Computed values

We ran r2SCAN+rVV10 on carbon diselenide (No. 64) (remark: doubtful) and found that its lattice constant c is 8.993 Å.
We ran DFT-r2SCAN on Cu3Au5 (No. 123) and found that its lattice constant c is 15.25 Å, its density is 15.93 g/cm³ and its mean distance to the nearest neighbour is 2.689 Å.
We ran DFT-PBEsol on LiF2H (No. 166) (+3% (11-20) biaxial strain) and found that its lattice constant c is 13.55 Å, its density is 2.163 g/cm³, its mean distance to the nearest neighbour is 1.374 Å, its shortest distance from F to its first shell of neighbours is 1.153 Å, its longest distance from F to its first shell of neighbours is 1.153 Å and its strain normal to the (11-20) plane is -1.831 %. Measurements on unstrained LiF2H (CsCl2I type, R-3m) find a = 3.003, c = 13.186 Å. Measurements on unstrained LiF2H (R-3m) find a density of 2.22 g/cm³.
When HfNaPO5 (No. 15) is calculated with DFT-HSE06 (remark: doubtful: two programs disagree under PBEsol), the lattice constant c is 7.443 Å and the mean distance from the Hf site to its 6 nearest neighbours is 2.069 Å.
We ran DFT-r2SCAN on AlNi4Zr5 (No. 83) (+0.8% strain applied along the [110] axis) and found that its lattice constant c is 3.292 Å, its density is 6.998 g/cm³, its mean distance to the nearest neighbour is 2.658 Å, its shortest distance from Ni to its first shell of neighbours is 2.577 Å, its longest distance from Ni to its first shell of neighbours is 2.886 Å and its mean transverse strain is -0.272 %.
We ran DFT-PBEsol on LiRbSe (No. 129) (+1.2% strain applied along the [100] axis) and found that its lattice constant c is 7.402 Å, its density is 3.656 g/cm³, its mean distance to the nearest neighbour is 2.890 Å, its shortest distance from Rb to its first shell of neighbours is 3.387 Å, its longest distance from Rb to its first shell of neighbours is 4.033 Å and its mean transverse strain is -0.293 %.
When L10 FeNi (No. 123) (+1.5% strain applied along the [100] axis) is calculated with DFT-PBEsol (remark: not the ground state), the lattice constant c is 3.488 Å, the density is 8.903 g/cm³, the mean distance to the nearest neighbour is 2.457 Å, the shortest distance from Fe to its first shell of neighbours is 2.457 Å, the longest distance from Fe to its first shell of neighbours is 2.492 Å and the mean transverse strain is -0.385 %. Measurements on unstrained FeNi (tetrataenite, P4/mmm) find a density of 8.28 g/cm³. Measurements on unstrained FeNi (tetrataenite, tetraauricupride type, P4/mmm) find a = 2.533, c = 3.582 Å (primitive tetragonal cell, Z=1).
We ran DFT-r2SCAN on Al2TaTi3C2 (No. 156) (+0.75% (10-10) biaxial strain) and found that its lattice constant c is 13.90 Å, its density is 5.922 g/cm³, its mean distance to the nearest neighbour is 2.310 Å, its shortest distance from Ti to its first shell of neighbours is 2.101 Å, its longest distance from Ti to its first shell of neighbours is 2.121 Å and its strain normal to the (10-10) plane is -0.327 %.
When cyclododecasulfur (elemental sulfur) (+3% (001) biaxial strain) is calculated with r2SCAN+D3(BJ) (remark: doubtful), the lattice constant c is 14.39 Å and the strain normal to the (001) plane is -1.009 %. When S (Pnnm) is measured, a = 4.725, b = 9.104, c = 14.532 Å (diffraction, on the paper's own axes).
When BiOsCa2O6 (No. 148) is calculated with DFT-HSE06 (remark: doubtful: two programs disagree under PBEsol), the lattice constant c is 13.91 Å.
We ran DFT-r2SCAN on tetragonal palladium difluoride (starting from the rutile prototype) (remark: doubtful) and found that its lattice constant c is 3.571 Å. As measured, it has a = 4.956, c = 3.389 Å (rutile, X-ray powder diffraction).
When Na3Cs3As2 (No. 156) is calculated with DFT-HSE06 (remark: doubtful: two programs disagree under PBEsol), the lattice constant c is 13.50 Å.
When CaWMnP2 (I-4m2) (-2% uniaxial strain along [100]) is calculated with DFT-PBEsol, the lattice constant c is 10.67 Å, the density is 6.998 g/cm³, the mean distance to the nearest neighbour is 2.499 Å, the shortest distance from W to its first shell of neighbours is 2.364 Å, the longest distance from W to its first shell of neighbours is 2.372 Å and the mean transverse strain is 1.129 %.
When LaFeSi (P4/nmm) (+3% biaxial strain in the (100) plane) is calculated with DFT-r2SCAN, the lattice constant c is 7.454 Å, the density is 5.872 g/cm³, the mean distance to the nearest neighbour is 2.519 Å, the shortest distance from Si to its first shell of neighbours is 2.298 Å, the longest distance from Si to its first shell of neighbours is 2.347 Å and the strain normal to the (100) plane is -1.449 %. Experimentally, unstrained LaFeSi (Cu2Sb type, P4/nmm) has a = 4.052, c = 7.179 Å.
When WNi8 (I4/mmm) (-1.2% uniaxial strain along [100]) is calculated with DFT-r2SCAN, the lattice constant c is 3.564 Å, the density is 11.08 g/cm³, the mean distance to the nearest neighbour is 2.450 Å, the shortest distance from W to its first shell of neighbours is 2.465 Å, the longest distance from W to its first shell of neighbours is 2.501 Å and the mean transverse strain is 0.370 %.
We ran DFT-r2SCAN on MoCuAl2 (P4/mmm) (-2.4% biaxial strain in the (100) plane) and found that its lattice constant c is 3.422 Å, its density is 6.512 g/cm³, its mean distance to the nearest neighbour is 2.589 Å, its shortest distance from Mo to its first shell of neighbours is 2.589 Å, its longest distance from Mo to its first shell of neighbours is 2.822 Å and its strain normal to the (100) plane is 2.733 %.
When BiBa4O6 (No. 167) (-2.4% (10-10) biaxial strain) is calculated with DFT-r2SCAN, the lattice constant c is 12.66 Å, the density is 6.922 g/cm³, the mean distance to the nearest neighbour is 2.424 Å, the shortest distance from O to its first shell of neighbours is 2.265 Å, the longest distance from O to its first shell of neighbours is 2.280 Å and the strain normal to the (10-10) plane is 2.335 %.
We ran DFT-HSE06 on Fe4BaO7 (No. 176) (+1.5% strain applied along the [1-100] axis) (remark: not the ground state) and found that its lattice constant c is 13.79 Å, its density is 4.840 g/cm³, its mean distance to the nearest neighbour is 1.980 Å, its shortest distance from Fe to its first shell of neighbours is 1.869 Å, its longest distance from Fe to its first shell of neighbours is 2.085 Å and its mean transverse strain is -0.496 %. Measurements on unstrained Fe4BaO7 (P63/m) find a = 5.16, c = 13.811 Å (diffraction).
When PdSrBr6 (No. 148) (+2% strain applied along the [1-100] axis) is calculated with DFT-HSE06, the lattice constant c is 18.79 Å, the density is 4.451 g/cm³, the mean distance to the nearest neighbour is 2.555 Å, the shortest distance from Br to its first shell of neighbours is 2.471 Å and the longest distance from Br to its first shell of neighbours is 2.473 Å.
When In3Mg2 (No. 166) (-1.5% (11-20) biaxial strain) is calculated with DFT-r2SCAN, the lattice constant c is 35.13 Å, the density is 5.571 g/cm³, the mean distance to the nearest neighbour is 3.022 Å, the shortest distance from In to its first shell of neighbours is 3.009 Å, the longest distance from In to its first shell of neighbours is 3.453 Å and the strain normal to the (11-20) plane is 1.650 %.
We ran DFT-r2SCAN on Be4MgSSe4 (No. 160) (+1% (10-10) biaxial strain) and found that its lattice constant c is 46.61 Å, its density is 3.658 g/cm³, its mean distance to the nearest neighbour is 2.235 Å, its shortest distance from Mg to its first shell of neighbours is 2.452 Å, its longest distance from Mg to its first shell of neighbours is 2.593 Å and its strain normal to the (10-10) plane is -0.584 %.
When chalcopyrite CuBS2 (-1.6% (100) biaxial strain) is calculated with DFT-HSE06, the lattice constant c is 8.805 Å, the density is 4.138 g/cm³, the mean distance to the nearest neighbour is 2.014 Å, the shortest distance from S to its first shell of neighbours is 1.922 Å, the longest distance from S to its first shell of neighbours is 1.933 Å and the strain normal to the (100) plane is 1.590 %. When unstrained CuBS2 (I-42d) is measured, a = 5.044, c = 8.947 Å (powder X-ray diffraction).
When Y3ScO6 (R-3) (+1.5% biaxial strain in the (10-10) plane) is calculated with DFT-HSE06, the lattice constant c is 11.12 Å, the density is 4.736 g/cm³, the mean distance to the nearest neighbour is 2.164 Å, the shortest distance from O to its first shell of neighbours is 2.113 Å, the longest distance from O to its first shell of neighbours is 2.369 Å and the strain normal to the (10-10) plane is -1.144 %.
We ran DFT-r2SCAN on ZnSr2Ba2 (No. 139) (+0.75% strain applied along the [100] axis) and found that its lattice constant c is 27.70 Å, its density is 3.497 g/cm³, its mean distance to the nearest neighbour is 3.792 Å, its shortest distance from Zn to its first shell of neighbours is 3.528 Å, its longest distance from Zn to its first shell of neighbours is 3.528 Å and its mean transverse strain is -0.208 %.
When Al3Ru2 (No. 139) (-1.5% strain applied along the [100] axis) is calculated with DFT-r2SCAN, the lattice constant c is 14.32 Å, the density is 7.007 g/cm³, the mean distance to the nearest neighbour is 2.532 Å, the shortest distance from Ru to its first shell of neighbours is 2.505 Å, the longest distance from Ru to its first shell of neighbours is 3.089 Å and the mean transverse strain is 0.407 %.
When PdKF6 (No. 166) (-1.2% strain applied along the [1-100] axis) is calculated with DFT-r2SCAN, the lattice constant c is 7.202 Å, the density is 3.796 g/cm³, the mean distance to the nearest neighbour is 1.987 Å, the shortest distance from K to its first shell of neighbours is 2.716 Å, the longest distance from K to its first shell of neighbours is 2.911 Å and the mean transverse strain is 0.332 %.
When chalcopyrite cadmium tin diphosphide (+2% (100) biaxial strain) is calculated with DFT-HSE06, the lattice constant c is 11.81 Å, the density is 4.693 g/cm³, the mean distance to the nearest neighbour is 2.547 Å, the shortest distance from P to its first shell of neighbours is 2.528 Å, the longest distance from P to its first shell of neighbours is 2.599 Å and the strain normal to the (100) plane is -2.190 %. In experiments on unstrained CdSnP2 (I-42d), a = 5.9, c = 11.52 Å. In experiments on unstrained CdSnP2 (chalcopyrite, I-42d), the density is 4.85 g/cm³ (298 K, X-ray).
When Co3MoSi4 (No. 146) (-1.5% (10-10) biaxial strain) is calculated with DFT-r2SCAN, the lattice constant c is 7.898 Å, the density is 6.915 g/cm³, the mean distance to the nearest neighbour is 2.298 Å, the shortest distance from Mo to its first shell of neighbours is 2.392 Å, the longest distance from Mo to its first shell of neighbours is 2.819 Å and the strain normal to the (10-10) plane is 1.268 %.
When Pd3Au2Ga2 (C2/m) (-3% uniaxial strain along [001]) is calculated with DFT-r2SCAN, the lattice constant c is 7.139 Å.
We ran DFT-PBEsol on GaNi9Sc2 (No. 123) (+2.4% (001) biaxial strain) (remark: doubtful: the run may have ended in a false, metastable or unconverged electronic or spin state) and found that its lattice constant c is 10.36 Å and its strain normal to the (001) plane is -3.302 %.
When RuCs2Cl5Br (No. 107) (-1.5% strain applied along the [100] axis) is calculated with DFT-r2SCAN, the lattice constant c is 10.34 Å, the density is 3.747 g/cm³, the mean distance to the nearest neighbour is 2.646 Å, the shortest distance from Cl to its first shell of neighbours is 2.338 Å, the longest distance from Cl to its first shell of neighbours is 2.361 Å and the mean transverse strain is 0.402 %.
We ran rev-vdW-DF2 on NaH2I (No. 11) (remark: doubtful) and found that its lattice constant c is 9.684 Å and its mean distance to the nearest neighbour is 1.853 Å.